Task: estimate the r2SCAN+U with independent particles and HSE06's gap, at long wavelengths result for FeVO4 [Cmcm] (gap: HSE06, wavelength: 193, thickness: 500).
Answer: index of refraction n(λ → ∞) at the independent-particle level 2.22 and long-wavelength birefringence in the independent-particle approximation 0.078

Q: What does r2SCANh give for Li2SnSiS4 [I-42m]?
A: The electronic dielectric constant is 7.11, the lowest optical phonon frequency at Γ is -95 cm^-1 and the maximum phonon frequency ω_max at Γ (with NAC) is 555 cm^-1.

Q: What does r2SCAN+rVV10 give for Ti2ZnN [Cmcm]?
A: The density ρ is 5.83 g/cm3, the energy above the lowest-energy combination of other phases is -6 meV atom⁻¹, the cohesive energy (E_coh) is 5.29 eV atom⁻¹ and the DOS at EF is 0.52 per eV per atom.

Task: estimate the DFT (r2SCAN) result for Sr2EuCu3O7 [Pmmm].
Answer: average volume per atom 12.6 Å³ per atom

Q: What does hybrid DFT (HSE06) give for Mg3HgTe4 [P-43m]?
A: The ΔEf is -0.85 eV atom⁻¹.

Task: estimate the r2SCAN, intrinsic part, bands filled at 300 K result for Sc4Ir2Pt [R-3m].
Answer: r2SCAN spin Hall conductivity with spin polarization parallel to the spin current 77 ħ/e S/cm and r2SCAN SHC 108 ħ/e S/cm

Q: What does HSE06, on the structure from r2SCAN, of the electrons alone, at long wavelengths give for Ca2FeO3Br [P4/nmm]?
A: The birefringence Δn is 0.101 and the index of refraction (n) is 1.975.

Task: estimate the r2SCAN+rVV10 result for NaSbTe2 [R-3m].
Answer: absolute ratio of negative- to positive-Grüneisen mode contributions to thermal expansion at 300 K, calculated with r²SCAN 0.00 %

Task: estimate the DFT (r2SCAN) result for NaLu2F7(01-12) surface [R-3m].
Answer: VBM depth below vacuum 8.70 eV

Task: estimate the AMSET without the carriers' screening of phonons (r2SCAN's bands fitted to HSE06's, with spin-orbit coupling) result for LiCuGa2Te4 [I-4].
Answer: S (AMSET, ne = 10¹⁹ cm⁻³, T = 600 K) -300 uV/K and polar optical phonon scattering rate of electrons in the pure crystal at 600 K 49.7 per ps

Task: estimate the DFT (r2SCAN) result for SrAu3Ga4(112) surface [P4/mmm].
Answer: surface energy 0.80 J/m^2

Task: estimate the Boltzmann equation in the hybrid HSE06 result for Mg2VO3 [C2/m] (temperature: 300) (remark: without scattering by spins).
Answer: directionally averaged HSE06 κL at 300 K 23.4 W m⁻¹ K⁻¹, κL along the lowest-κ direction at 300 K (HSE06, BTE) 21.04 W m⁻¹ K⁻¹ and lattice thermal conductivity anisotropy ratio κ_max/κ_min at 300 K (BTE, HSE06) 1.22

Q: What does DFT (r2SCAN) give for Hf3PbN [Cmcm]?
A: The average volume per atom is 18.5 Å³ per atom.

Q: What does DFT (r2SCAN) give for CdC2O4 [P21/c]?
A: The LTC in the direction of easiest heat flow at 300 K from the phonon Boltzmann equation at the r2SCAN level is 5.96 W m⁻¹ K⁻¹.

Q: What does r2SCAN, from the optical spectrum give for HfTa3C4 [Cmmm]?
A: The ħω_p (Drude) is 6.62 eV.

Q: What does r2SCAN+U+rVV10 give for Ba4CaCu2O6(CO3) [Amm2]?
A: The ΔEf is -2.38 eV atom⁻¹.

Task: estimate the DFT (r2SCAN) result for B2 TiZn.
Answer: average volume per atom 15.2 Å³ per atom

Task: estimate the anisotropic Eliashberg theory in PBEsol result for Ba2AuIn5 [Amm2].
Answer: Tc obtained by solving the anisotropic Eliashberg equations 0.4 K

Task: estimate the r2SCAN, from the Fermi surface result for Y5Si3H [P6_3/mcm].
Answer: ⟨ωp⟩ 2.15 eV

Task: estimate the DFT (r2SCAN) result for gadolinium zirconate [Fd-3m].
Answer: density ρ 6.85 g/cm3, energy above the lowest-energy combination of other phases 19 meV atom⁻¹ and cohesive energy (E_coh) 7.32 eV atom⁻¹

Q: What does r2SCAN+U+rVV10 give for CuMnCl3 [C2/m]?
A: The net magnetic moment μ is 0.00 μB/atom.

Q: What does hybrid DFT (HSE06) give for Ag5Cr2F12 [C2/m]?
A: The calculated energy band gap is 1.93 eV.

Task: estimate the hybrid DFT (HSE06) result for RbSc(SeO3)2 [R-3m].
Answer: calculated energy band gap 4.88 eV
Experiment gives RbSc(SeO3)2 (P63mc) an optical gap of 4.9 eV (298 K, UV-vis diffuse reflectance).

Q: What does r2SCAN, averaged at 300 K, over all directions give for svabite (calcium arsenate fluoride)?
A: The mean hole effective mass mh* is 23.98 mₑ.